{"formula": "UO3", "sg": "Pm-3m", "xc": "r²SCAN+U", "K0 [GPa]": 163}
{"formula": "VW4C4N", "sg": "P3m1, #156", "xc": "r2SCAN meta-GGA", "K0 [GPa]": 384}
{"formula": "KNaMo2O6", "sg": "Fm-3m, #225", "xc": "DFT (PBE)", "K0 [GPa]": 191}
{"formula": "Cr2MnN", "sg": "C2221, #20", "xc": "r2SCAN meta-GGA", "K0 [GPa]": 83}
{"formula": "Li4UO5", "sg": "I4/m", "case": "no spin", "xc": "r2SCAN meta-GGA", "K0 [GPa]": 88}
{"formula": "TiCuAl", "sg": "Cmcm", "xc": "r2SCAN meta-GGA", "K0 [GPa]": 134}
{"formula": "GdAu2Cd", "sg": "Fm-3m", "xc": "r2SCAN meta-GGA", "K0 [GPa]": 95}
{"formula": "NaOH", "sg": "Pnma", "xc": "r2SCAN meta-GGA", "K0 [GPa]": 30}
{"formula": "TbGa", "sg": "Cmcm, #63", "xc": "DFT (PBE)", "K0 [GPa]": 66}
{"formula": "half-Heusler TiRhSb", "xc": "r²SCAN+rVV10", "K0 [GPa]": 159}
{"formula": "LaRhPb", "sg": "P-62m, #189", "xc": "r2SCAN meta-GGA", "K0 [GPa]": 93}
{"formula": "EuPtZn2Ge", "sg": "I4mm, #107", "xc": "r2SCAN meta-GGA", "K0 [GPa]": 88}
{"formula": "NbMo2N2", "sg": "P63/mmc, #194", "case": "spin-paired calculation", "xc": "r2SCAN meta-GGA", "K0 [GPa]": 324}
{"formula": "chromium(III) oxychloride", "sg": "Pmmn, #59", "xc": "r²SCAN+rVV10", "K0 [GPa]": 50, "experiment": "bulk modulus 29 GPa (orthorhombic FeOCl-type layered ambient phase, single crystal, single-crystal x-ray diffraction in diamond anvil cell)"}
{"formula": "Tm6AuBi2", "sg": "P-62m, #189", "xc": "r2SCAN meta-GGA", "K0 [GPa]": 67}
{"formula": "chromium dioxide", "sg": "C2/m, #12", "xc": "r²SCAN+U", "K0 [GPa]": 176, "experiment": "CrO2 (P42/mnm): bulk modulus 235 GPa (powder, high-pressure X-ray diffraction)"}